Calculated properties

Crystal, Space group, System, Theory, Remark, Result, experimental value
As1 Ni2, Cmc2₁, -, r2SCAN, -, energy of formation -0.24 eV/atom, -
As4 Hf3 Rh4, Pm, -, r2SCAN, -, volume 17.2 Å³/atom, -
SrFeO3, P21/m, -, r2SCAN+U, -, net moment 0.00 μB/atom, "SrFeO3 (Pm-3m): saturation moment per atom 0.7 μB (in a saturating field, 4 K, pulsed-field magnetization along [111])"
Sr4CaF10, I4/m, -, r2SCAN, -, "electrons per atom (filled shells, F 2p) 5.8; band centre from the valence band top (filled shells, F 2p) -0.85 eV", -
Li1 O8 Ta4, Cm, -, r2SCAN, -, mean Bader basin volume (Li) 3.9 Å³; mean Bader basin volume (Ta) 11.7 Å³; mean Bader basin volume (O) 13.1 Å³, -
Cu1 Hf4 Ti1, P4/mmm, -, r2SCAN, -, nearest neighbours (Hf–Cu) 2.83 Å; nearest neighbours (Hf–Ti) 3.05 Å, -
Al6 Cu1 Ga1 La2, P4mm, -, r2SCAN, -, mean Bader basin volume (La) 23.1 Å³; mean Bader basin volume (Cu) 24.9 Å³; mean Bader basin volume (Ga) 28.4 Å³; mean Bader basin volume (Al) 16.9 Å³, -
Ba4 Pt3, I-43d, -, r2SCAN, -, interband ε2 (0.5 eV) 25; interband ε2 (0.75 eV) 16; interband ε2 (1 eV) 14; interband ε2 (1.25 eV) 20; interband ε2 (1.5 eV) 9.8; interband ε2 (2 eV) 4.2, -
Er1 Se4 Tb1 Tl2, P2/m, -, r2SCAN+rVV10, -, energy of formation -1.60 eV/atom, -
Ru5 Ti4 Zn1, P4/mmm, -, r2SCAN, "metallic, and in good metals electrons carry most of the heat", electronic thermal conductivity by Wiedemann Franz at 300 K 62 W/(m K); bulk over shear modulus 2.07; longitudinal sound speed 6.40 km/s; transverse sound speed 3.47 km/s; mean sound speed 3.88 km/s; Debye temperature 476 K; minimum lattice thermal conductivity 1.3 W/(m K), -
Cl6 Co1 Rb1 Ru1, C2, -, HSE06, -, sizes of the largest moments within atomic spheres (Co) 2.68 μB; sizes of the largest moments within atomic spheres (Ru) 0.75 μB, -
Mn3 Pd4 Sn1, I4/mmm, -, r2SCAN, "metallic, and in good metals electrons carry most of the heat", bulk over shear modulus 2.56; longitudinal sound speed 4.71 km/s; transverse sound speed 2.39 km/s; mean sound speed 2.68 km/s; Debye temperature 319 K; minimum lattice thermal conductivity 0.85 W/(m K), -
KLaSiO4, Pnma, -, r2SCAN, -, distance to the next valence band 0.00 eV, -
Ba2 O6 Rh1 Sr1, Fm-3m, -, r2SCAN, -, mean electron mass 1.10 m_e, -
Cs1 O8 S2 Sb1, P2₁2₁2₁, Sb-121 Moessbauer spectrometry, r2SCAN, -, isomer shift against InSb (Sb) -8.17 mm/s; quadrupole coupling (Sb) 10.68 mm/s; field gradient Vzz (Sb) -24.4 ×10²¹ V/m²; field gradient's asymmetry (Sb) 0.11, -
Ca1 La1 Pd2 Zn2, P-3m1, -, r2SCAN, -, reflectance (450 nm) 51 %; reflectance (550 nm) 57 %; reflectance (633 nm) 63 %; reflectance (650 nm) 63 %, -